r2SCAN meta-GGA run on Ni4Al3In (space group Im-3m), gallium substituting for indium, 1 in 4 finished: lattice parameter a = 5.838 Å, average bond length at the dopant site (8 nearest neighbors) = 2.449 Å, per-atom volume change ΔV/V0 = -1.803 %
DFT (PBEsol) run on InSnO3I (space group Pmmm) finished: lattice parameter a = 3.732 Å, lattice parameter b = 4.131 Å, unit cell dimension c = 6.613 Å, density ρ = 6.653 g/cm³, mean distance to the closest neighbouring atom = 2.169 Å, mean interatomic distance between iodine and its 4 nearest neighbouring atoms = 2.784 Å
DFT (PBEsol) run on SnGeO4 (space group Cmmm) finished: lattice parameter a = 6.451 Å, lattice parameter b = 6.560 Å, unit cell dimension c = 3.056 Å, density ρ = 6.558 g/cm³, mean distance to the closest neighbouring atom = 1.929 Å, mean interatomic distance between germanium and its 6 nearest neighbouring atoms = 1.924 Å
DFT (PBE) run on NiZnInSb (space group P3m1) finished: lattice parameter a = 4.233 Å, unit cell dimension c = 5.073 Å, density ρ = 7.609 g/cm³, mean distance to the closest neighbouring atom = 2.596 Å, closest atom–atom distance = 2.533 Å
r2SCAN meta-GGA run on MgCu2-type SrPt2, tantalum substituting for strontium, 1 in 8 finished: lattice parameter a = 7.803 Å, average bond length at the dopant site (16 nearest neighbors) = 3.258 Å, per-atom volume change ΔV/V0 = -0.925 %
DFT (PBEsol) run on Cd2Mn3Te5 (space group Cm), selenium substituting for tellurium (site 4 of 5), 1 in 15 (remark: not the ground state) finished: lattice parameter a = 7.761 Å, lattice parameter b = 4.480 Å, unit cell dimension c = 18.26 Å, average bond length at the dopant site (4 nearest neighbors) = 2.577 Å, per-atom volume change ΔV/V0 = -1.523 %
r2SCAN meta-GGA run on BaSrZr2O6 (space group Imm2) finished: lattice parameter a = 5.893 Å, lattice parameter b = 8.291 Å, unit cell dimension c = 5.906 Å
r2SCAN meta-GGA run on Ge3Sb2Se3Te3 (space group Cm) finished: lattice parameter a = 13.11 Å, lattice parameter b = 5.940 Å, unit cell dimension c = 8.841 Å, density ρ = 5.600 g/cm³, mean distance to the closest neighbouring atom = 2.677 Å, lattice parameter β (conventional cell) = 111.4 deg
DFT (PBE) run on cuprostibite (Cu2Sb), germanium substituting for antimony, 1 in 8 finished: lattice parameter a = 4.004 Å, unit cell dimension c = 6.129 Å, average bond length at the dopant site (9 nearest neighbors) = 2.690 Å, per-atom volume change ΔV/V0 = -1.719 %
rev-vdW-DF2 run on Sb2Se2Te (space group R3m) finished: lattice parameter a = 4.145 Å, unit cell dimension c = 29.05 Å [experimental value: a = 4.112, c = 29.495 Å (diffraction)]
DFT (PBEsol) run on α-Sr2CrO4 (space group I4/mmm), iron substituting for chromium, 1 in 5 finished: lattice parameter a = 3.779 Å, unit cell dimension c = 12.40 Å, average bond length at the dopant site (6 nearest neighbors) = 1.917 Å, per-atom volume change ΔV/V0 = 0.549 %
DFT (PBE) run on SnSe2, 2D slab finished: lattice parameter a = 3.869 Å, thickness between the outermost atoms = 3.193 Å